DFT results

SrNb2O6 [C2/m]; GGA-PBEsol; volume 14.5 Å³/atom [experiment: SrNb2O6 (P21/c): volume = 13.18 Å³/atom (diffraction)]
rock-salt ScSe, +1.5% biaxial strain in the (110) plane; HSE; volume 20.4 Å³/atom [experiment: unstrained ScSe (Fm-3m): volume = 20.09 Å³/atom (diffraction)]
rhombohedral Bi2Se3, -4.5% uniaxial strain along [0001], other dimensions held; r2SCAN+D3(BJ) (remark: without LO-TO splitting); highest zone-center phonon 186 cm-1 [experiment: unstrained Bi2Se3 (rhombohedral tetradymite, R-3m): highest zone-centre phonon = 178.2 cm⁻¹ (single crystal, 10 K, Raman scattering)]
Mo1 Pt4 [I4/m], -1% biaxial strain in the (001) plane; MEAM (force field) (remark: without LO-TO splitting); highest zone-center phonon 197 cm-1
Ga2 In1 Mn2 [Cmmm]; r²SCAN (remark: not the ground state; doubtful); bulk modulus 67 GPa
Cl6 Cu2 Sn1 [R3]; HSE06+D3(BJ); electron effective mass 0.56 m_e
Bi1 Hf1 Zr1 [I4/mmm]; HSE; density of states within about 0.2 eV of the Fermi level 0.557 states/eV per atom
Lu1 Mg1 N1 S1 [P4/mmm]; GGA-PBEsol; hole mass (harmonic mean over directions) 0.290 m_e; shear modulus (Hill average) 88.87 GPa; Young's modulus (Hill average) 213.5 GPa; elastic constant C11 288.6 GPa; elastic constant C12 69.39 GPa
double perovskite La2FeCoO6 [R-3]; r2SCAN+rVV10; largest spin moment on one atom 3.871 μB
Se2 V3 [I4/mmm], on the lattice of V3Te2; HSEsol; theoretical band gap 0.00 eV
Au1 Na3 [I4/mmm]; GGA-PBEsol; volume 23.7 Å³/atom
Cu2 Nb1 [Immm], on the lattice of NbNi2; PET-OMat-S (machine-learned potential) (remark: without LO-TO splitting); highest zone-center phonon 286 cm-1
Cd1 S4 Se2 Zn5 [P3m1]; GGA-PBEsol; volume 21.1 Å³/atom
As3 Ba4 P1 Zn2 [Cm]; rev-vdW-DF2; theoretical band gap 0.69 eV
Sc2FeRuIn2 [Amm2], +1.2% uniaxial strain along [100]; HSE (remark: doubtful: the k-points may have missed a band edge, or a crossing of bands); theoretical band gap 0.73 eV
As1 In6 N1 P4 [R3]; mBEEF (remark: doubtful: the gap is so narrow that the bands may be crossed or inverted); theoretical band gap 0.14 eV
Ir2Zn3 [P-3m1]; vdW-DF-C09; volume 15.5 Å³/atom
ScCu4In [F-43m], +2.4% uniaxial strain along [001], other dimensions held; r²SCAN; lowest optical phonon at the zone centre (negative if imaginary) 104.2 cm⁻¹
Br2 O2 Pb4 S1 [C2/m]; rSCAN; hole mass (harmonic mean over directions) 1.454 m_e
CGeSi4 [Imm2]; DFT-LDA; formation energy 0.25 eV/atom
C1 Ge1 Si10 [P3m1]; BEEF-vdW; theoretical band gap 0.00 eV
Cs3 Mo1 Na1 O8 W1 [P3m1]; GGA-PBEsol; longitudinal speed of sound in a polycrystal 2.916 km/s; transverse speed of sound in a polycrystal 1.560 km/s; elastic Debye temperature 190.6 K
Cu1 Li1 [Pm-3m], on the lattice of PdLi; HSE12s+SOC; theoretical band gap 0.00 eV
Ca1 Mn2 P2 [I4/mmm]; HSE; density of states within about 0.4 eV of the Fermi level 0.231 states/eV per atom; spin polarisation near the Fermi level 2.84 %; largest spin moment on one atom 1.950 μB [experiment: Ca1 Mn2 P2 (P-3m1): ordered moment = 4.2 μB (for Mn, give or take 0.5, at a low temperature, by neutron diffraction, on a single crystal)]